O_{S} (site 1 of 3) in ordered SiS1.5Se0.5 [Cm, No. 8] (doped with 16.7% oxygen) was studied in r²SCAN+D4, where its calculated widest gap near the Fermi level equals 3.140 eV and its calculated gap between filled and empty levels equals 3.140 eV.
As_{Se} (next to 3 Be and 1 Zn) in ordered BeHg0.5Zn0.5Se2 [Cm, No. 8] (doped with 4.17% arsenic) was studied in r²SCAN+D3(BJ), where its calculated widest gap near the Fermi level equals 1.548 eV and its calculated gap between filled and empty levels equals 0.000 eV.
Sn3Ge6Si14P [P1, No. 1] (middle dopant–dopant configuration) was studied in vdW-DF2, where its calculated widest gap near the Fermi level equals 0.346 eV and its calculated gap between filled and empty levels equals 0.000 eV.
Within PBEsol+D3(BJ), C_{N} (site 1 of 9) in BiN9 (bismuth nitride) [P-1, No. 2] (1-in-36 replacement) is found to have a calculated widest gap near the Fermi level of 1.652 eV and a calculated gap between filled and empty levels of 0.348 eV.
Within HSE06, Cl_{O} (next to 1 Cd, 2 Mg and 1 Sn) in ordered Mg1.5Cd0.5SnO4 [Imm2, No. 44] (1-in-16 replacement) is found to have a calculated widest gap near the Fermi level of 2.903 eV and a calculated gap between filled and empty levels of 0.000 eV.
Neutral He_{i} in Ca2SbAt [R-3m, No. 166] (28 atoms/cell) was studied in sX-LDA (remark: doubtful: the step to a band edge, which was taken from another method's bands, may not hold here), where its calculated widest gap near the Fermi level equals 1.290 eV and its calculated gap between filled and empty levels equals 1.290 eV.
Mo_{U} in LiCaUF8 (lithium calcium uranium fluoride) [I-4, No. 82] (1-in-4 replacement) was studied in PBEsol, where its calculated widest gap near the Fermi level equals 2.850 eV and its calculated gap between filled and empty levels equals 0.206 eV.
Within HSE06, Ag_{Ga} in wolframite-type gallium orthotantalate (1-in-4 replacement) is found to have a calculated widest gap near the Fermi level of 2.424 eV, a calculated gap between filled and empty levels of 1.652 eV, a net spin moment of the cell of 2 μB and a largest spin moment on one atom of 0.894 μB. Experiment gives undoped GaTaO4 (P2/c) a band gap of 4.61 eV (powder, diffuse reflectance).
Within r²SCAN, a neutral H interstitial in SrPbTeO6 [P312] (27-atom cell) (remark: doubtful: a missing or small moment may come from starting with too little spin, or none) is found to have a calculated widest gap near the Fermi level of 1.810 eV and a calculated gap between filled and empty levels of 0.000 eV.
Ga_{Sn} in Ca6SnO8 (calcium tin oxide) [Fm-3m, No. 225] (1-in-4 replacement) was studied in RS-DDH, where its calculated widest gap near the Fermi level equals 3.878 eV, its net spin moment of the cell equals 1 μB and its largest spin moment on one atom equals 0.141 μB.
Within DD-r²SCANH, neutral Ar_{i} in calcium wolframate [P2/c, No. 13] (24 atoms/cell) is found to have a calculated widest gap near the Fermi level of 5.618 eV and a calculated gap between filled and empty levels of 5.618 eV.
Within r²SCAN+rVV10, Cl_{O} (4-fold site) in Na2SiTeO6 [R3, No. 146] (1-in-24 replacement) is found to have a calculated widest gap near the Fermi level of 2.216 eV and a calculated gap between filled and empty levels of 0.491 eV.
Within HSE06, Rh_{Pt} in Fr2PtH2 (francium platinum hydride) [I4/mmm, No. 139] (1-in-5 replacement) (remark: doubtful) is found to have a calculated widest gap near the Fermi level of 1.250 eV.
Within HSE06, Li_{Na} in sodium hexafluorobismuthate [R-3, No. 148] (1-in-4 replacement) is found to have a calculated widest gap near the Fermi level of 5.348 eV and a calculated gap between filled and empty levels of 5.289 eV.
Within rev-vdW-DF2, neutral In_{Ga} in ordered In0.5Ga0.5S [P63mc, No. 186] (32 atoms/cell) is found to have a calculated widest gap near the Fermi level of 0.904 eV and a calculated gap between filled and empty levels of 0.904 eV.
Neutral V_{Ag} in Rb2AgCrCl6 (rubidium silver chromium chloride) [Fm-3m, No. 225] (40 atoms/cell) was studied in BEEF-vdW, where its calculated widest gap near the Fermi level equals 1.050 eV and its calculated gap between filled and empty levels equals 0.000 eV.
Within HSE06, a neutral S vacancy (next to 2 Sn and 1 Th) in Rb2ThSnS4 [P2/m] (32-atom cell) is found to have a calculated widest gap near the Fermi level of 1.003 eV and a calculated gap between filled and empty levels of 1.003 eV.
Within AM05, In_{Hg} in Mg2Cd3HgTe6 (magnesium cadmium mercury telluride) [P3m1, No. 156] (1-in-4 replacement) (remark: doubtful) is found to have a calculated widest gap near the Fermi level of 0.485 eV.
Ce_{La} (site 2 of 2) in NaLa2NbO6 (sodium lanthanum niobium oxide) [R3, No. 146] (1-in-6 replacement) was studied in HSE06 (remark: doubtful), where its calculated widest gap near the Fermi level equals 3.407 eV.
Within r²SCAN, As_{Sb} in tetradymite-type Sb2SeTe2 [R-3m, No. 166] (doped with 12.5% arsenic) is found to have a calculated widest gap near the Fermi level of 0.233 eV and a calculated gap between filled and empty levels of 0.233 eV. As measured, undoped Sb2SeTe2 (R-3m) has a band gap of 0.34 eV (296 K, optical transmission).
Within RS-DDH, neutral V_{P} (site 4 of 7) in Al6BP7 [R3m, No. 160] (56 atoms/cell) (remark: doubtful) is found to have a calculated widest gap near the Fermi level of 0.493 eV, a net spin moment of the cell of 0.500 μB and a largest spin moment on one atom of 0.040 μB.
Within HSE06, neutral V_{Se} (site 3 of 4) in ordered W0.25Mo0.75Se2 [Imm2, No. 44] (24 atoms/cell) is found to have a calculated widest gap near the Fermi level of 0.623 eV and a calculated gap between filled and empty levels of 0.623 eV.
A neutral O vacancy in K2MoO2S2 [C2/c] (28-atom cell) was studied in HSE06, where its calculated widest gap near the Fermi level equals 1.502 eV and its calculated gap between filled and empty levels equals 1.502 eV.
Within LDA, C_{N} (next to 1 In and 5 Sc) in Sc4InGaN6 (scandium indium gallium nitride) [Pm, No. 6] (1-in-12 replacement) is found to have a calculated widest gap near the Fermi level of 0.394 eV and a calculated gap between filled and empty levels of 0.000 eV.
Within revPBE0, Mo substituting for Al in chalcopyrite AgAlS2 [I-42d] (1 in 10) is found to have a calculated widest gap near the Fermi level of 2.415 eV, a calculated gap between filled and empty levels of 2.415 eV, a net spin moment of the cell of 1 μB and a largest spin moment on one atom of 0.680 μB. In experiments on undoped AgAlS2 (chalcopyrite, I-42d), the band gap is 3.13 eV.
Neutral V_{K} in RbKAuSb (rubidium potassium gold antimonide) [P21/m, No. 11] (32 atoms/cell) was studied in HSE06, where its calculated widest gap near the Fermi level equals 1.266 eV, its calculated gap between filled and empty levels equals 0.000 eV and its net spin moment of the cell equals 1 μB.
Within r²SCANh, Be_{Si} in orthorhombic silicon(IV) selenide (1-in-12 replacement) is found to have a calculated widest gap near the Fermi level of 2.308 eV. Measurements on undoped SiSe2 (phase not stated) find a band gap of 2.4 eV.
Within HSE06, neutral Cd_{i} in cadmium monosulfide [P63mc, No. 186] (32 atoms/cell) is found to have a calculated widest gap near the Fermi level of 0.863 eV and a calculated gap between filled and empty levels of 0.340 eV. Experimentally, undoped CdS (sphalerite, F-43m) has a band gap of 2.42 eV (298 K).
Within DD-r²SCANH, MgCd3SeTe3 [R3m] is found to have a calculated widest gap near the Fermi level of 1.910 eV and a calculated gap between filled and empty levels of 1.910 eV.
ordered Ta1.5Nb0.5O5 [Cm, No. 8] was studied in evGW@r²SCAN, where its calculated widest gap near the Fermi level equals 3.752 eV and its calculated gap between filled and empty levels equals 3.752 eV.
Within HSE06, Cd3Pb3S5Se [P1, No. 1] is found to have a calculated widest gap near the Fermi level of 1.553 eV and a calculated gap between filled and empty levels of 1.553 eV.
ordered Mg0.2Hg0.2Zn0.6Te [R3m, No. 160] was studied in HSE06, where its calculated widest gap near the Fermi level equals 1.326 eV and its calculated gap between filled and empty levels equals 1.326 eV.